Compound & Symmetry & Case & expt. & Theory & Remark & Result \\
\hline
zinc-blende CoN & - & +1% isotropic strain within the (110) plane & - & r²SCAN & - & volume 9.5 Å³ per atom \\
Gd2SbO2 & I4/mmm & - & - & GGA-PBEsol & - & calculated band gap 0.00 eV \\
CuMnO2 & P-1 & -1% uniaxial strain along [100] & unstrained CuMnO2 (C2/m): volume 11.38 Å³/atom (diffraction) & HSE & - & volume 11.6 Å³ per atom \\
C7H9NO2S & P1 & at 1 GPa & - & rVV10 & doubtful: the cell isn't fully relaxed & mean electron mass 2.02 electron masses \\
cubic ZrPdAuPb & #216 & - & - & TM & - & volume 19.4 Å³ per atom \\
orthorhombic TaCo & #62 & - & - & HSE & - & elastic Debye temperature 389.1 K \\
monoclinic Al$_2$InGa$_5$As$_7$Sb & #6 & ε_[001] = -0.5%, uniaxial & - & r²SCAN & - & energy relative to the unstrained cell 0.237 meV/atom; uniaxial stress, positive in tension -0.593 GPa \\
tetragonal Fe$_7$Co$_3$PdNi$_3$ & #99 & - & - & rev-vdW-DF2 & - & density of states within about 0.4 eV of the Fermi level 1.035 states/eV per atom; spin polarisation near the Fermi level -43.18 %; largest spin moment on one atom 2.690 μB \\
HfTi4N & C2/c & +2.4% biaxial strain in the (010) plane & - & PET-MAD-S 1.6 (machine-learned potential) & - & volume 16.4 Å³ per atom \\
trigonal SnZnSe$_2$ & #156 & - & - & PBEsol+D3(BJ) & - & volume 25.3 Å³ per atom \\
tetragonal Mn$_3$Pd$_3$Pt$_2$Ni$_2$ & #99 & - & - & r²SCAN & - & net moment 1.51 μB per atom \\
trigonal Pb$_3$Mg$_3$SSe$_5$ & #156 & - & - & vdW-DF2 & - & volume 26.8 Å³ per atom \\
monoclinic SrN$_6$ & #11 & - & - & PBEsol+D3 & - & volume 14.0 Å³ per atom \\
orthorhombic NiCu$_5$Sn$_2$ & #25 & - & - & GGA-PBEsol & - & energy of formation -0.06 eV per atom \\
orthorhombic NbPt$_6$Zn & #65 & - & - & GGA-PBEsol & - & density of states within about 0.4 eV of the Fermi level 0.480 states/eV per atom; energy relative to the P4/mmm order 22.91 meV/atom \\
orthorhombic Cs$_2$CdClI$_3$ & #71 & - & - & GGA-PBEsol & - & lowest optical phonon at the zone centre (negative if imaginary) 21.27 cm⁻¹ \\
K2NiF4-type Ca$_2$GeO$_4$ & - & -0.75% isotropic strain within the (001) plane & - & HSE06+BSE & - & refractive index at 589 nm with excitons 2.018 \\
orthorhombic AgZn$_5$ & #65 & - & - & HSE & - & energy of formation 0.01 eV per atom \\
tetragonal MgPt$_2$Al & #123 & - & - & GGA-PBEsol & - & bulk modulus 160 GPa \\
LiScSe2 & P3m1 & - & - & GGA-PBEsol & - & lowest optical phonon at the zone centre (negative if imaginary) 109.2 cm⁻¹; mean electronic relative permittivity 7.254; long-wavelength refractive index (mean over directions) 2.693 \\
rhombohedral Bi$_2$Se$_3$ & #166 & at a pressure of 2 GPa & Bi2Se3 (R-3m) at ambient pressure: volume 28.38 Å³/atom (diffraction) & r²SCAN & - & volume 26.6 Å³ per atom \\
orthorhombic CaPdAgSn$_2$ & #22 & I$\bar{4}$m2 atomic arrangement & - & MS-PBEl & - & density of states within about 0.4 eV of the Fermi level 0.442 states/eV per atom \\
monoclinic Hf$_2$CoNi$_3$Si$_4$ & #8 & - & - & r²SCAN & - & calculated band gap 0.00 eV \\
NbAg7 & Fm-3m & - & - & LDA & doubtful: a missing or small moment may come from starting with too little spin, or none & density of states within about 0.2 eV of the Fermi level 1.212 states/eV per atom \\